First-principles data

compound & space group & system & theory & result & observed \\
\hline
NaSrScBr$_6$ & P$\bar{3}$1c, trigonal & temperature: 300 & r2SCAN meta-GGA & phonon thermal conductivity along the c axis at room temperature from r2SCAN Boltzmann transport calculations 0.68 W/m·K & - \\
MgZn$_2$P$_2$ & P$\bar{3}$m1, trigonal & temperature: 300 & r2SCAN meta-GGA & phonon thermal conductivity along the c axis at room temperature from r2SCAN Boltzmann transport calculations 2.61 W/m·K & - \\
Be4TeSe3 & P-43m & temperature: 300 & r²SCAN+rVV10 & phonon thermal conductivity along the c axis at room temperature from r2SCAN Boltzmann transport calculations 49.59 W/m·K & - \\
NaAg$_3$Si$_2$O$_6$ & Pca2$_1$, orthorhombic & temperature: 300 & r²SCAN+rVV10 & phonon thermal conductivity along the c axis at room temperature from r2SCAN Boltzmann transport calculations 0.97 W/m·K & - \\
GaGe$_8$As & Imm2, orthorhombic & temperature: 300 & r2SCAN meta-GGA & phonon thermal conductivity along the c axis at room temperature from r2SCAN Boltzmann transport calculations 40.30 W/m·K; increase in κ$_L$ from natural abundance to isotopically pure at room temperature in r2SCAN 8.6 % & - \\
Li$_2$ScMgSnSb & R3m, rhombohedral & temperature: 300, grain: 50 & r2SCAN meta-GGA & phonon thermal conductivity along the c axis at room temperature from r2SCAN Boltzmann transport calculations 9.72 W/m·K; fraction of bulk lattice thermal conductivity retained at a grain size of 50 nm at room temperature (r2SCAN) 30 % & - \\
TiGe$_3$O$_8$ & Pmmm, orthorhombic & temperature: 300 & r2SCAN meta-GGA & phonon thermal conductivity along the c axis at room temperature from r2SCAN Boltzmann transport calculations 38.54 W/m·K & - \\
Be$_2$GeO$_4$ & I$\bar{4}$2d, tetragonal & temperature: 300 & r2SCAN meta-GGA & phonon thermal conductivity along the c axis at room temperature from r2SCAN Boltzmann transport calculations 49.78 W/m·K & - \\
MgZn$_2$O$_3$ & Imm2, orthorhombic & temperature: 300 & r2SCAN meta-GGA & phonon thermal conductivity along the c axis at room temperature from r2SCAN Boltzmann transport calculations 33.26 W/m·K & - \\
LiAgIn$_2$Te$_4$ & I$\bar{4}$2m, tetragonal & temperature: 300 & r2SCAN meta-GGA & phonon thermal conductivity along the c axis at room temperature from r2SCAN Boltzmann transport calculations 2.03 W/m·K & - \\
BeB$_2$O$_4$ & R$\bar{3}$, rhombohedral & temperature: 300 & r2SCAN meta-GGA & phonon thermal conductivity along the c axis at room temperature from r2SCAN Boltzmann transport calculations 129.03 W/m·K; κ$_{lat}$/α$_{linear}$ (r2SCAN, 300 K) 34.51 MW/m & - \\
MgBeTe2 & I-42d & temperature: 300 & r²SCAN+rVV10 & phonon thermal conductivity along the c axis at room temperature from r2SCAN Boltzmann transport calculations 14.17 W/m·K & - \\
BaPbSi & Pmn2$_1$, orthorhombic & temperature: 300 & r2SCAN meta-GGA & phonon thermal conductivity along the c axis at room temperature from r2SCAN Boltzmann transport calculations 0.46 W/m·K & - \\
orthorhombic ZnAs & - & temperature: 300 & r2SCAN meta-GGA & phonon thermal conductivity along the c axis at room temperature from r2SCAN Boltzmann transport calculations 3.58 W/m·K & thermal conductivity = 2 W/(m K) (295 K, total conductivity measured at 2-400 K) \\
Ta2FeCoSnSb & R3m & temperature: 300 & r²SCAN+rVV10 & phonon thermal conductivity along the c axis at room temperature from r2SCAN Boltzmann transport calculations 24.71 W/m·K & - \\
K$_2$ZnV$_2$O$_7$ & P$\bar{4}$2$_1$m, tetragonal & temperature: 300 & r²SCAN+rVV10 & phonon thermal conductivity along the c axis at room temperature from r2SCAN Boltzmann transport calculations 0.67 W/m·K & - \\